Simulation summary

[BEEF-vdW] Cs2HgS2 (I4/mmm, no. 139): calculated smallest direct gap = 1.986 eV
[HSEsol] AgSbS (C2/m), at 3 GPa: calculated smallest direct gap = 0.849 eV
[DSH] ScAsO4 (Cmmm): calculated smallest direct gap = 3.957 eV
[HSE06 hybrid DFT] AlAsO4 (P3121): calculated smallest direct gap = 6.349 eV
[DFT (PBEsol)] CuPt-ordered GaAlAs2 (R3m, no. 160): calculated smallest direct gap = 0.811 eV
[HSE06 hybrid DFT] aluminum niobate (AlNbO4) (P21/c, no. 14): calculated smallest direct gap = 3.244 eV
[PBE0] LaInSe2 (P21): calculated smallest direct gap = 1.129 eV, shear modulus (Hill average) = 26.74 GPa, Young's modulus (Hill average) = 59.82 GPa, Poisson's ratio (Hill average) = 0.119, longitudinal speed of sound in a polycrystal = 3.182 km/s, transverse speed of sound in a polycrystal = 2.093 km/s
[vdW-DF-cx] cadmium telluride (CdTe) (R3m, no. 160): calculated smallest direct gap = 0.638 eV; vs experiment: CdTe (zinc blende, F-43m): band gap 1.5 eV
[optB88-vdW+U] zinc orthovanadate (Zn3V2O8) (P-1, no. 2), at a pressure of 5 GPa: calculated smallest direct gap = 3.100 eV; vs experiment: Zn3V2O8 (Cmce) at ambient pressure: band gap 2.96 eV (powder, UV-vis absorption edge with integrating sphere)
[HSEsol] NaLiCdO2 (C2/m, no. 12), ε_biax = +2.25% in the (001) plane: calculated smallest direct gap = 2.397 eV, energy relative to the unstrained cell = 5.293 meV/atom, mean in-plane stress, positive in tension = 2.915 GPa
[HISS] Li3VSe2Te2 (Cmm2, no. 35): calculated smallest direct gap = 2.673 eV, hole mass (harmonic mean over directions) = 1.074 m_e, shear modulus (Hill average) = 4.52 GPa, Young's modulus (Hill average) = 11.70 GPa, Poisson's ratio (Hill average) = 0.294, longitudinal speed of sound in a polycrystal = 2.242 km/s
[BEEF-vdW] La2NbAsO8 (I-4m2, no. 119), ε_biax = +1% in the (100) plane: calculated smallest direct gap = 4.096 eV
[r2SCAN meta-GGA] CaBeZn2O4 (I-42m, no. 121) (remark: doubtful: it relaxed to a cell whose proportions differ from the given one's by over 8%): calculated smallest direct gap = 2.767 eV
[DFT-LDA] CaAl2C2 (P-3m1): calculated smallest direct gap = 1.853 eV
[MN12-SX] RbAgH2Cl4 (I222): calculated smallest direct gap = 4.459 eV
[HSE06 hybrid DFT] ScAuSe2 (R3m, no. 160): calculated smallest direct gap = 1.722 eV